We ran DFT-r2SCAN on LuPo (Fm-3m) and found that its N(E) within ~0.2 eV of E$_{F}$ is 0.649 states/eV per atom and its Fermi-surface average of v$_{F}$ is 7.150 10⁵ m/s.
We ran r2SCAN+D3(BJ) on C$_{2}$N$_{2}$S (No. 61) (ε$_{biax}$ = +1% in the (100) plane) and found that its cell length a is 6.513 angstrom, its lattice parameter b is 12.37 angstrom, its length of lattice vector c is 8.513 angstrom, its ρ is 1.629 g/cm³, its mean nearest-neighbour distance is 1.264 angstrom and its d$_{min}$(N–first shell) is 1.157 angstrom. In the lab, C2N2S (Pbca) shows a = 6.87, b = 12.84, c = 8.56 Å (diffraction, on the paper's own axes).
When FeCu$_{3}$ (No. 139) is calculated with SevenNet-l3i5 (machine-learned potential), the single-crystal elastic constant C44 is 78.55 GPa, the Poisson's ratio (Hill) is 0.361, the speed of sound (longitudinal, polycrystalline) is 4.702 km/s, the transverse acoustic velocity v$_{T}$ in polycrystalline form is 2.193 km/s and the elastic Debye temperature θ$_{D}$ is 320.6 K.
We ran vdW-DF2 on TiReSe$_{2}$Te$_{2}$ (No. 12) and found that its V/N is 27.0 Å3/atom.